DFT results

## CsY2CuS4 [Cmcm]
r2SCANh results
calculated bandgap energy: 1.85 eV

## Sn2GeSiSe8 [Cmm2]
HSEsol results
calculated bandgap energy: 0.00 eV

## InGa2Sb3 [P3m1]
DFT-r2SCAN results
remark: doubtful: so small a gap may close between the k-points
calculated bandgap energy: 0.06 eV

## β-Sn [I41/amd]
RPBE results
calculated bandgap energy: 0.00 eV
experiment: band gap = 0 eV (a metal, no gap)

## Ge2SSe, sheet
DFT-HSE06 results
calculated bandgap energy: 1.39 eV

## Si4GeC2Sn [Pm], Pm configuration, 57% heteroatomic pairs
DFT-r2SCAN results
calculated bandgap energy: 0.00 eV

## Al4PAs3 [Pmm2]
PBE0@PBE results
calculated bandgap energy: 2.60 eV

## Ag6GaSb [Pmm2], -1.5% uniaxial deformation along [100]
DFT-r2SCAN results
calculated bandgap energy: 0.00 eV